| Formula | Space group | Theory | Remark | Result | experimental value |
|---|---|---|---|---|---|
| zinc-blende AgI | - | r2SCAN+rVV10 | - | static permittivity 6.4 | static permittivity 10 (sphalerite) |
| defect stannite HgIn2Te4 | - | BLYP | - | volume 40.7 Å³/atom | HgIn2Te4 (I-4): volume 33.81 Å³/atom (diffraction) |
| rock-salt AgBr | - | vdW-DF-cx | without LO-TO splitting | top optical phonon 91 cm-1 | highest zone-centre phonon 85 cm⁻¹ (25 K, far-infrared reflection) |
| B2 ScAl | - | r2SCAN+rVV10 | - | cohesive energy 4.46 eV per atom | - |
| orthorhombic BaZn2As2 | - | HSEsol | - | volume 22.6 Å³/atom | volume 23.19 Å³/atom (diffraction) |
| AuGa2 | Fm-3m | optB88-vdW | - | elastic constant C33 77.6 GPa; elastic constant C44 19.9 GPa; elastic constant C66 19.9 GPa | - |
| rutile MgF2 | - | vdW-DF3-opt2 | - | calculated band gap 6.93 eV | band gap 12.0 eV |
| CdSc2S4 | Fd-3m | vdW-DF-cx | - | volume 21.9 Å³/atom | - |
| monoclinic NiWO4 | - | RPBE | - | electronic permittivity 7.61 | - |
| dolomite CaMg(CO3)2 | R-3 | AM05 | - | bulk modulus 89 GPa | bulk modulus 94.1 GPa (dolomite, single crystal, high-pressure single-crystal X-ray diffraction) |
| perovskite KMgF3 | Pm-3m | r2SCAN meta-GGA | - | isotropic shear modulus 53.5 GPa; isotropic Young's modulus 131 GPa; isotropic Poisson's ratio 0.228; elastic constant C11 155 GPa; elastic constant C12 42.8 GPa; elastic constant C13 42.8 GPa | shear modulus 48.86 GPa (perovskite, single crystal, 298 K, Hill average of single-crystal constants, ultrasonic pulse), Poisson's ratio 0.233 (cubic perovskite, 293 K, Hill average of single-crystal elastic constants, ultrasonic pulse), C11 138 GPa, C12 44.1 GPa (298 K, ultrasonic pulse superposition) |
| dimorphite (As4S3) | - | BLYP | it relaxed far from the starting structure | calculated band gap 2.79 eV | - |